Computed values

trigonal SrCd2N2 (P-3m1, no. 164); HSEsol; theoretical bandgap energy 0.5 eV
RePt5 (P-62m); DFT-r2SCAN; D_calc 21.19 g/cc; avg. NN distance rNN 2.717 Å; length of lattice vector a 4.774 Å; lattice parameter c 4.611 Å; avg. NN distance at the Re site (12 neighbors) 2.766 Å
YScS (P4/nmm); SG4; atomic volume 19 Å³/atom
orthorhombic CO2 (Pnma, no. 62), at 1 GPa; rev-vdW-DF2 (remark: doubtful: the differences between the cells may be largely numerical noise or rounding; without LO-TO splitting); ω_max(Γ) 2338 cm⁻¹; vs measured: CO2 (alpha-CO2 (cubic), Pa-3): highest zone-centre phonon = 2344 cm⁻¹ (film, 65 K, infrared transmission spectroscopy)
cubic ZnRh7 (Fm-3m, no. 225); PET-MAD-S 1.6 (machine-learned potential); softest optical mode frequency at q = 0 (negative if unstable) 112.5 cm⁻¹
orthorhombic Hf2ZrTiN4 (Pmmm, no. 47); DFT-HSE06; atomic volume 11 Å³/atom
B27-TiB, +4.5% uniaxial strain along [100], other dimensions held; BEEF-vdW; electronic density of states near the Fermi level (within about 0.2 eV) 0.530 states/eV per atom; elastic strain energy 25.98 meV per atom; axial stress under uniaxial loading (tensile positive) 16.90 GPa
monoclinic Pb7SnS6Se2 (P2/m, no. 10); DFT-PBEsol; atomic volume 26 Å³/atom
orthorhombic LaCrB4 (Cmmm, no. 65); DFT-PBEsol; atomic volume 11 Å³/atom
orthorhombic ScPb2NbO6 (Amm2, no. 38); MACE-MPA-0 (machine-learned potential); atomic volume 15 Å³/atom
monoclinic Mg2SnGeO4 (Cm, no. 8); DFT-r2SCAN; formation energy -1.9 eV per atom
Hf2PtS6 (R-3); PBEsol0; theoretical direct band gap 3.075 eV
monoclinic SrPt2Zn3 (C2/m, no. 12); DFT-PBEsol; atomic volume 19 Å³/atom
monoclinic Sr6AsP2At3 (C2/m, no. 12), +2% uniaxial strain along [100], other dimensions held; DFT-PBEsol (remark: doubtful); average electron effective mass 0.17 m_e
trigonal CsGeBiI6 (P312, no. 149); DFT-HSE06; stiffness matrix element C33 8.48 GPa; stiffness matrix element C44 3.38 GPa; ν (Hill average) 0.331; longitudinal acoustic velocity (polycrystalline average) 1.774 km s⁻¹; transverse wave speed cT in a polycrystalline solid 0.891 km s⁻¹; elastic-constant Debye temperature TD 79.73 K
tetragonal Tl2MnF4 (I4/mmm, no. 139), on the lattice of Cs2MnF4; r2SCAN0; max. atomic spin moment ms 4.666 Bohr magnetons
Pt2Ge3Se5 (R-3m), at 6 GPa; DFT-r2SCAN; length of lattice vector a 3.796 Å; lattice parameter c 44.99 Å; D_calc 8.901 g/cc; avg. NN distance rNN 2.633 Å; shortest bond length from Pt to its first coordination sphere 2.585 Å; largest Pt–ligand distance in the first coordination shell 2.595 Å
Zn3SnHg2S6 (P1), -1.2% uniaxial strain along [100]; DFT-r2SCAN; elastic strain energy 0.512 meV per atom; axial stress under uniaxial loading (tensile positive) -0.561 GPa
tetragonal Ta3NbMo2 (I4/mmm, no. 139), +1% biaxial strain in the (001) plane; DFT-PBEsol; theoretical bandgap energy 0.0 eV
MnAlB (C2/m); PET-OMat-S (machine-learned potential); atomic volume 10 Å³/atom
C6H17SbN2O5 (P-1), on the lattice of C6H17AsN2O5; r2SCAN+D3(BJ); theoretical bandgap energy 3.1 eV
trigonal PbGeSeO6 (P312, no. 149), +0.75% uniaxial strain along [0001]; DFT-r2SCAN; atomic volume 13 Å³/atom
orthorhombic HfSn3O8 (C222, no. 21); DFT-r2SCAN; formation energy -2.3 eV per atom
tetragonal LaTa2Si2 (I4/mmm, no. 139); DFT-HSE06 (remark: doubtful: it includes the strain energy of another functional's geometry); formation energy -0.7 eV per atom
orthorhombic LiO2Cl (Cmcm, no. 63); r2SCAN+D3(BJ); atomic volume 13 Å³/atom; vs measured: LiO2Cl (P42/ncm): volume = 14.35 Å³/atom (293 K, diffraction)
Pb2FeTaO6 (P4/mmm), -2.4% biaxial strain in the (110) plane; DFT-PBEsol (remark: not the ground state); theoretical bandgap energy 0.0 eV
monoclinic W2Pt4Ni3 (C2/m, no. 12), +2.4% uniaxial strain along [100], other dimensions held; DFT-r2SCAN; avg. NN distance rNN 2.612 Å; shortest bond length from Pt to its first coordination sphere 2.602 Å; largest Pt–ligand distance in the first coordination shell 2.833 Å
orthorhombic CS2 (Cmce, no. 64), at 1.5 GPa; r2SCAN+D3(BJ); D_calc 1.885 g/cc; avg. NN distance rNN 1.551 Å; shortest C nearest-neighbor distance 1.551 Å; vs measured: CS2 (Cmce) at ambient pressure: density = 1.554 g/cm³
Hf3CuCo2 (P-3m1); DFT-r2SCAN; magnetic moment per atom 0.2 μB per atom
tetragonal Cu5PdNi2 (I4/mmm, no. 139); DFT-HSE06; electronic density of states near the Fermi level (within about 0.2 eV) 0.309 states/eV per atom; GH 54.58 GPa; polycrystalline Young's modulus (Hill) 146.3 GPa; stiffness matrix element C11 197.0 GPa; stiffness matrix element C12 125.5 GPa; stiffness matrix element C13 135.8 GPa
monoclinic Mg2TaN3 (C2/c, no. 15), +0.75% uniaxial strain along [010]; mBEEF; atomic volume 12 Å³/atom
HfVZr3S10 (P3m1); r2SCAN+D3(BJ); theoretical bandgap energy 0.0 eV